- vanadium(II) chloride (VCl₂) (P3̄1c): r2SCAN+U+rVV10 calculated Eg 2.92 eV
- ScRbBr₃ (P6₃/mmc): r2SCAN calculated Eg 0.00 eV
- germanium dioxide (GeO₂) (I4₁/amd), spin polarization neglected: r2SCAN+U calculated Eg 3.29 eV [observed: GeO2 (rutile, P42/mnm): band gap = 4.6 eV (single crystal, spectroscopic ellipsometry)]
- BaSi₃P₄Se (I2₁2₁2₁): HSE06 calculated Eg 0.76 eV
- RbTlSe2 (I4/mcm): HSE06 calculated Eg 1.96 eV
- lithium metaborate (LiBO₂) (P2₁): r2SCANh calculated Eg 6.95 eV [observed: LiBO2 (P21/c): optical gap = 7.56 eV (vacuum-UV transmission cutoff)]
- ordered Ga₀.₅Al₀.₅N (R3̄m): r2SCAN calculated Eg 3.07 eV
- MnP2O6 (C2): r2SCAN+rVV10 calculated Eg 3.87 eV